{"compound": "PrAg2Ge2(001) surface", "space_group": "#139", "method": "r²SCAN", "surface energy [J/m²]": 1.02}
{"compound": "cubic perovskite potassium tantalum oxide", "system": "ion: H, by: interstitial", "method": "the learned potential PET-MAD (on structures that it relaxed and DFT didn't)", "H interstitial migration barrier (MLIP) [eV]": 0.48, "3D migration barrier of interstitial H (machine-learning potential) [eV]": 0.48}
{"compound": "C15 LaNi2", "space_group": "#227", "method": "r²SCAN", "net magnetic moment μ [μB per atom]": 0.00}
{"compound": "P-copper tungsten sulfide", "method": "HSE06", "theoretical minimum vertical gap between the valence and conduction bands [eV]": 2.66}
{"compound": "NdCuAl", "space_group": "#189", "method": "r²SCAN", "volume [Å^3/atom]": 20.4}
{"compound": "P-doped (10^18.5 cm⁻³) CdTe alloyed with 35% CdSe and grown at 1000 °C with an anion share of 0.3", "method": "VASP (PBEsol with hybrid band edges)", "log10 of the hole concentration in cm⁻³": 16.15, "log10 of the compensating charge concentration in cm⁻³": 18.42, "log₁₀ solid solubility (cm⁻³)": 18.68, "dopant supersaturation [eV]": -0.0688}
{"compound": "Na2Ge4O9", "space_group": "#5", "method": "r²SCAN", "volume [Å^3/atom]": 11.8, "experiment": "Na2Ge4O9 (P-3c1): volume = 11.96 Å³/atom (295 K, diffraction)"}
{"compound": "Ba3CaTb8Pd4O20", "space_group": "I4", "method": "HSE06", "formation energy per atom [eV atom⁻¹]": -2.78}
{"compound": "Hg3Se2F2", "space_group": "I213", "method": "r2SCAN+rVV10", "ρ [g/cm^3]": 9.28, "energy above the convex hull of competing phases [meV atom⁻¹]": -45, "E_coh [eV atom⁻¹]": 2.25}
{"compound": "Al-doped 4H-SiC (N_Al = 10^20.4 cm⁻³, T_growth = 1750 °C, anion share = 0.8)", "method": "VASP (PBEsol with hybrid band edges)", "remark": "in holes, at the solubility limit", "doping limit in cm⁻³ (log10)": 17.16}
{"compound": "TmNi4Au", "space_group": "#216", "method": "r²SCAN", "volume [Å^3/atom]": 13.5}
{"compound": "HfSiTe", "space_group": "P4/nmm", "method": "r2SCAN+rVV10", "formation energy per atom [eV atom⁻¹]": -0.81}
{"compound": "CsInO2", "space_group": "P63/mmc", "method": "r²SCAN", "ρ [g/cm^3]": 6.85, "energy above the convex hull of competing phases [meV atom⁻¹]": 43, "E_coh [eV atom⁻¹]": 3.83}
{"compound": "surface with H2N–Si(O)–O–Si(NH)–OH dimers, strained by +0.5%", "method": "VASP (PBE, half hole)", "O 1s binding energy shift [eV]": 0.62, "ΔEB(Si 2p) of the right atom [eV]": 1.75}
{"compound": "SmCuAs2", "space_group": "P4/nmm", "system": "(102) surface", "method": "r²SCAN", "remark": "on (102)", "r2SCAN NH3(g) dissociative chemisorption barrier [eV]": 0.00}
{"compound": "double perovskite Sr2MnTeO6", "space_group": "#14", "method": "r2SCAN+U", "volume [Å^3/atom]": 13.0}
{"compound": "ZrVP(111) surface", "space_group": "#62", "method": "r²SCAN", "surface energy [J/m²]": 2.42}
{"compound": "NdNiRuSb2(001) surface", "space_group": "#129", "method": "PET-MAD (on structures that it relaxed, not DFT)", "dissociative adsorption barrier of gas-phase CO (MLIP, on MLIP-relaxed structures) [eV]": 0.84, "activation energy for CO* dissociation (ML potential energies and geometries) [eV]": 1.63}
{"compound": "1T-platinum disulphide", "method": "HSE06", "theoretical minimum vertical gap between the valence and conduction bands [eV]": 1.68}
{"compound": "Σ3(111) grain boundary in tantalum with segregated aluminum", "method": "Our DFT code (PBE)", "E_seg [eV per solute]": -1.35, "Rice–Wang embrittling potency [eV per solute]": -0.237, "segregation energy of the least strongly bound solute atom [eV]": -1.35, "expansion normal to the grain boundary [Å]": 0.558}
{"compound": "InGeTaO6", "space_group": "P312", "method": "r²SCAN", "volume [Å^3/atom]": 11.4}
{"compound": "WSe2: monolayer WSe2 with 2 O added and 1 Se removed, structure 2ec58f", "method": "Our DFT code (PBEsol)", "relative energy (starting structure = 0) [eV]": -0.19}
{"compound": "Sr-åkermanite (Sr2MgSi2O7)", "space_group": "P-421m", "method": "a hybrid's calculation of manganese's light (HSE06 ΔSCF on r2SCAN+U's structure, scaled to measurement)", "emission energy Eem of Mn²⁺ [eV]": 2.32}
{"compound": "CuAlO2:Mg ([Mg] = 10^17.5 cm⁻³, growth temperature 900 °C, anion share 1, Cu share 1)", "method": "VASP (PBEsol with hybrid band edges)", "log10 of the compensating charge concentration in cm⁻³": 17.31, "dopant supersaturation [eV]": -0.671}